Simulation summary

According to r2SCAN+rVV10, Tl2InGaSe4 in I-4, tetragonal has an atomic volume of 29.0 A^3/atom. At the DFT-r2SCAN level, Hf2NiPd3Al2 in P3m1, trigonal shows an atomic volume of 16.2 A^3/atom. At the DFT-r2SCAN level, NiPd12Au6 in R-3, rhombohedral shows an atomic volume of 15.6 A^3/atom. At the DFT-r2SCAN level, Mn3Ni12Ga in P4/mmm shows an atomic volume of 11.1 A^3/atom. At the DFT-r2SCAN level, LaAg6In6 in Immm shows an atomic volume of 21.3 A^3/atom. At the DFT-r2SCAN level, Sc2TaFe in Imm2 shows an atomic volume of 18.4 A^3/atom. At the DFT-r2SCAN level, Ca2Al3O5(OH)3 in Cmce, orthorhombic shows an atomic volume of 11.0 A^3/atom. According to DFT-r2SCAN, SrCa4Cu2N4 in P4/ncc, tetragonal has an atomic volume of 18.4 A^3/atom. According to DFT-r2SCAN, CrMn2As4 in C2/m has an atomic volume of 18.1 A^3/atom. At the DFT-r2SCAN level, Ca2MgRh2 in Immm, orthorhombic shows an atomic volume of 21.3 A^3/atom. According to r2SCAN+U, BaScCr2O8 in P-3m1, trigonal has an atomic volume of 16.0 A^3/atom. According to DFT-r2SCAN, LaMg3Pt2 in Immm, orthorhombic has an atomic volume of 21.6 A^3/atom. At the DFT-r2SCAN level, Sr3PdIn3Sn2 in P-62m, hexagonal shows an atomic volume of 28.1 A^3/atom. According to r2SCAN+rVV10, C9H17NO3 in P-1, triclinic has an atomic volume of 7.6 A^3/atom. At the r2SCAN+rVV10 level, Sr2LaUS6 in P21/c, monoclinic shows an atomic volume of 26.9 A^3/atom. At the DFT-r2SCAN level, Pb2BiF11 in Ibam, orthorhombic shows an atomic volume of 15.7 A^3/atom. According to DFT-r2SCAN, Mg4Rh2Ag in R-3m, rhombohedral has an atomic volume of 17.4 A^3/atom. At the DFT-r2SCAN level, LaCo5Zn7 in Imm2, orthorhombic shows an atomic volume of 14.3 A^3/atom. At the r2SCAN+rVV10 level, NH4PbI3 in Pnma, orthorhombic shows an atomic volume of 23.3 A^3/atom. In experiments on it, the volume is 23.46 Å³/atom (293 K, diffraction). According to DFT-r2SCAN, Hf2TiIn in P4/mmm has an atomic volume of 20.9 A^3/atom. At the DFT-r2SCAN level, Rb4IrO4 in I4/m, tetragonal shows an atomic volume of 20.9 A^3/atom. At the DFT-r2SCAN level, NaCa2C3H in P4/mbm, tetragonal shows an atomic volume of 13.3 A^3/atom. At the DFT-r2SCAN level, Mg8Pd2Bi in C2/m shows an atomic volume of 21.0 A^3/atom. At the DFT-r2SCAN level, Sc4Co3Ga in P4/mmm shows an atomic volume of 16.6 A^3/atom. According to DFT-r2SCAN, Mg2RhIn in P4/mmm, tetragonal has an atomic volume of 18.3 A^3/atom. According to DFT-r2SCAN, LiZr2(PO4)3 (lithium zirconium phosphate) in P21/c, monoclinic has an atomic volume of 13.7 A^3/atom. Experiment gives LiZr2(PO4)3 (P21/c) a volume of 13.55 Å³/atom (diffraction). According to r2SCAN+rVV10, Cs3KZn2Br8 in P-3m1 has an atomic volume of 37.6 A^3/atom. According to r2SCAN+rVV10, Li4HgSb2 in R-3m, rhombohedral has an atomic volume of 25.6 A^3/atom. According to r2SCAN+rVV10, Ba5Bi2P in C2/c, monoclinic has an atomic volume of 43.7 A^3/atom. At the DFT-r2SCAN level, Y4Au3Zn in Pmm2, orthorhombic shows an atomic volume of 23.7 A^3/atom. At the DFT-r2SCAN level, Rb2Cd3O4 in C2/c shows an atomic volume of 18.8 A^3/atom. At the r2SCAN+U level, Ba4Mn2O7 in Cmce, orthorhombic shows an atomic volume of 16.3 A^3/atom.